Simulation summary

[PBEsol] AuIn2 (space group Fm-3m): mean atomic volume = 23.2 Å^3/atom; vs experiment: volume 22.91 Å³/atom (diffraction)
[GW (G₀W₀@PBE)] GaBNP (space group P3m1), external pressure of 10 GPa: calculated band gap = 1.59 eV
[PBE] Ag₃CuCl₂Br₂ (space group R3̄m), external pressure of 1 GPa: mean atomic volume = 21.5 Å^3/atom
[PBEsol] InCuGa₂O₄ (space group P6̄m2), (101̄0) biaxial strain, ε = +0.8%: mean atomic volume = 11.9 Å^3/atom
[PBE] WAl2 (space group Fm-3m), on the lattice of TaAl2: wavenumber of the lowest-lying optical phonon at the Brillouin zone centre (negative if imaginary) = 219.0 cm⁻¹
[LDA] elemental antimony, atomically thin sheet, under an in-plane biaxial strain of -1%: total energy per atom referenced to zero strain = 3.282 meV/atom, mean normal membrane stress (tension positive) = -0.817 N/m
[PBE] O3-NaRhO₂, (0001) biaxial strain, ε = +1.5%: calculated lowest direct band-gap energy E_dir = 1.460 eV; vs experiment: unstrained NaRhO2 (R-3m): band gap 1.8 eV (298 K, UV-vis diffuse reflectance)
[LDA] ordered Ge₀.₂₅Si₀.₇₅ (space group R3̄m): Voigt–Reuss–Hill shear modulus = 60.28 GPa, E_Hill = 148.2 GPa, C11 = 179.4 GPa, C12 = 52.10 GPa, C13 = 42.88 GPa